Calculated properties

r²SCAN+rVV10 predicts that tetragonal HfO2 (remark: doubtful: it includes the strain energy of another functional's geometry) has an energy relative to the fluorite phase of -29.67 meV atom⁻¹. r2SCAN gives Al2YLaO6 in Imm2 a calculated band gap of 4.7 eV. PBEsol predicts that L12 Al3Y (remark: without LO-TO splitting) has a highest optical phonon frequency at Γ of 299 cm^-1. MEAM (force field) gives AlN (-1.2% [0001] uniaxial strain) a V/N of 10 A^3/atom. When unstrained AlN (P63mc) is measured, the volume is 10.43 Å³/atom (diffraction). PBEsol predicts that Ti5ZrN6 in C2/m has a V/N of 10 A^3/atom. PBEsol gives CdSeO4 in F-43m (1.5 GPa) a calculated band gap of 2.4 eV. LDA predicts that GaInSeTe in P-6m2 has a C44 of 10.99 GPa and a ν_H of 0.271. PBEsol predicts that GeSc2SeTe3 in Imm2 (-1.5% equibiaxial strain in (100)) has a V/N of 26 A^3/atom. LDA gives Al3Ga2In2P7 in I-4m2 (-3% [001] uniaxial strain) an electron effective mass of 0.33 m0. PET-MAD-S 1.6 (machine-learned potential) gives ordered In0.375Ga0.625P in P3m1 an enthalpy of formation of -0.4 eV/atom. PBEsol predicts that GeSi3O8 in C2 (+2% biaxial strain in the (001) plane) has a calculated band gap of 4.6 eV. SevenNet-0 (machine-learned potential) predicts that Al2RbKGe2O8 in P3 (+1% equibiaxial strain in (0001)) has a V/N of 17 A^3/atom. CHGNet 0.3.0 (machine-learned potential) gives CsCl-type HgLa in Pm-3m (+1.5% equibiaxial strain in (001)) (remark: without LO-TO splitting) a highest optical phonon frequency at Γ of 64 cm^-1. PBEsol predicts that ScGdTe2 in R-3m (+1.6% [1-100] uniaxial strain) has a c lattice constant of 20.53 Å, a density ρ of 7.085 g/cm³, a mean nearest-neighbor separation of 2.957 Å, a shortest Gd nearest-neighbour distance of 3.064 Å, a distance from Gd to its farthest first-shell neighbor of 3.069 Å and an average transverse strain of -0.632 %. PBE gives NbTi3Si2C2 in Pmmm (16 GPa) an average DOS within approximately ±0.2 eV of the Fermi level of 0.399 states/eV per atom. r2SCAN predicts that InAgLa6 in P-6m2 has an average DOS within approximately ±0.2 eV of the Fermi level of 1.230 states/eV per atom.